At the r2SCAN level, W (Fm-3m) shows a volume per atom of 16.3 Å³/atom. When W (Im-3m) is measured, the volume is 15.85 Å³/atom (diffraction).
At the PBE level, HfTi3N4 (P4/mmm) (-1% biaxial strain in the (001) plane) shows a volume per atom of 10.1 Å³/atom.
At the PBEsol level, Cr3Mo4TiN8 (P3m1, #156) (biaxially strained by -4.5% in the (0001) plane) shows a volume per atom of 8.5 Å³/atom.
At the PET-OMat-S (machine-learned potential) level, MnCoLi6N4 (I222, #23) (biaxially strained by +1.5% in the (001) plane) shows a volume per atom of 9.3 Å³/atom.
According to rev-vdW-DF2, Sn2CdGeO4 (Cm, #8) (at 4.5 GPa) has a volume per atom of 14.7 Å³/atom.
According to SevenNet-l3i5 (machine-learned potential), Ni2RuSi6 (I4/mmm, #139) has a volume per atom of 13.9 Å³/atom.
According to PBE, ReNbB (Fmmm, #69) has a volume per atom of 12.6 Å³/atom.
At the PBEsol level, ordered Ti0.5Zr0.5Si2 (F222, #22) shows a volume per atom of 15.1 Å³/atom.